Computed values

## MgCdZn2S4 (P3m1), (11-20) surface, 7.9 Å film
DFT (PBE) results
calculated minimum direct energy gap: 2.394 eV

## rubidium hexafluoronickelate(IV) (No. 225), (110) facet, 8.9 Å thin film
DFT (PBE) results
calculated minimum direct energy gap: 1.509 eV

## orthorhombic antimony(III) selenide, isolated sheet, 1 monolayer
HSE06@PBE results
calculated minimum direct energy gap: 1.317 eV
expt.: bulk Sb2Se3 (orthorhombic, Pnma): smallest direct gap 1.17 eV (298 K)

## Li2SnN2 (P-3m1)
PBE0@PBE results
calculated minimum direct energy gap: 3.731 eV

## ordered Cd0.5Zn0.5S0.5Se0.5 (No. 26), (010) facet, 7.0 Å thin film
r2SCAN meta-GGA results
calculated minimum direct energy gap: 2.216 eV
expt.: Cd0.5Zn0.5S0.5Se0.5 (wurtzite, P63mc): band gap 2.45 eV (film, 300 K, optical transmission)

## ordered Bi2S1.5Te1.5 (No. 8), (010) facet, 4.2 Å thin film
DFT-LDA results
calculated minimum direct energy gap: 1.354 eV
expt.: bulk Bi2S1.5Te1.5 (alloy, R-3m): band gap 0.2 eV (ARPES at 10-80 K)

## ordered BiSbS1.5Te1.5 (No. 8)
PBE+D3(BJ) results
calculated minimum direct energy gap: 0.461 eV

## elemental silicon, (111) facet, hydrogen-terminated film, 12.6 Å thick
DFT-LDA results
calculated minimum direct energy gap: 1.552 eV
expt.: bulk Si (Fd-3m): smallest direct gap 3.4 eV (300 K)

## Al4AsSb3 (Cm), (010) surface, 4.3 Å film
TPSS results
calculated minimum direct energy gap: 1.778 eV

## ordered Ge0.5Si0.5O2 (No. 20), (110) facet, 10.0 Å thin film
DFT (PBEsol) results
calculated minimum direct energy gap: 3.840 eV

## ZnSnS2 (No. 160), isolated sheet, 1 monolayer
DFT-LDA results
calculated minimum direct energy gap: 1.808 eV

## ordered KCl0.5Br0.5 (No. 166), (11-20) facet, 9.0 Å thin film
HSE06@PBE results
calculated minimum direct energy gap: 5.225 eV

## ordered KCl0.6Br0.4 (No. 12), (100) facet, 19.9 Å thin film
r2SCAN meta-GGA results
calculated minimum direct energy gap: 4.467 eV

## TlAlPAs (P3m1)
PBE0@PBE results
calculated minimum direct energy gap: 1.344 eV

## In2GaAs3 (No. 156), (11-20) facet, 4.3 Å thin film
DFT (PBE) results
calculated minimum direct energy gap: 1.656 eV

## PbBrI (No. 156)
HSE06@PBE results
calculated minimum direct energy gap: 3.098 eV

## Ga2PAs (R3m), (11-20) surface, 9.7 Å film
HSE06+D3(BJ)-ATM results
calculated minimum direct energy gap: 1.902 eV
expt.: GaP0.5As0.5 (alloy, F-43m): smallest direct gap 2.04 eV (polycrystal, 1e+17 carriers per cm³, 300 K, electroreflectance)

## ordered ZnS0.5Se0.25Te0.25 (No. 8)
DFT-LDA results
calculated minimum direct energy gap: 0.714 eV

## cinnabar mercuric telluride, (10-10) facet, 6.8 Å thin film
HSE06@PBE results
calculated minimum direct energy gap: 1.273 eV
expt.: bulk HgTe (zincblende, F-43m): band gap 0.0 eV (298 K, zero-gap, direct)

## ordered Ga0.6Al0.4P (No. 160), (11-20) facet, 7.8 Å thin film
r2SCAN meta-GGA results
calculated minimum direct energy gap: 1.933 eV

## moganite (silicon dioxide) (No. 15)
DFT (PBEsol) results
calculated minimum direct energy gap: 5.875 eV
expt.: SiO2 (P42/mnm): optical gap 8.75 eV (single crystal, 290 K, optical absorption threshold)

## PbSi5C6 (No. 157)
r2SCAN meta-GGA results
calculated minimum direct energy gap: 2.880 eV

## ordered SnS0.4Se0.6 (No. 166), (11-20) facet, 6.3 Å thin film
DFT (PBE) results
calculated minimum direct energy gap: 0.428 eV

## LiScS2 (P-6m2)
DFT (PBEsol) results
calculated minimum direct energy gap: 0.986 eV

## KCaCO3F, thin film exposing the (11-20) face, roughly 8 angstroms thick
r²SCAN+rVV10 results
calculated minimum direct energy gap: 4.562 eV

## K2Ge2CS (No. 156), (11-20) facet, 7.0 Å thin film
PBE+D3(BJ) results
calculated minimum direct energy gap: 0.426 eV

## orthorhombic lanthanum lutetium oxide
DFT (PBE) results
calculated minimum direct energy gap: 4.537 eV
expt.: optical gap 5.6 eV (perovskite)

## baddeleyite-type TaNO, (001) facet, 7.7 Å thin film
DFT (PBE) results
calculated minimum direct energy gap: 1.919 eV
expt.: bulk TaNO (P21/c): smallest direct gap 2.67 eV (powder, optical)

## KMgBi, (100) film, about 7 Å thick (on the ordered crystal's own axes), with Tl for the outermost K
HSE06 hybrid DFT results
calculated minimum direct energy gap: 0.613 eV

## scandium orthotantalate (No. 15), (010) facet, 16.2 Å thin film
HSE03 results
calculated minimum direct energy gap: 4.967 eV

## rock-salt CaSe (Fm-3m), (110) surface, 12.5 Å film
MS2 results
calculated minimum direct energy gap: 2.367 eV
expt.: bulk CaSe (NaCl structure, Fm-3m): smallest direct gap 4.9 eV (2 K, at X)

## rutile stannic oxide
DFT (PBE) results
calculated minimum direct energy gap: 0.680 eV
expt.: band gap 3.54 eV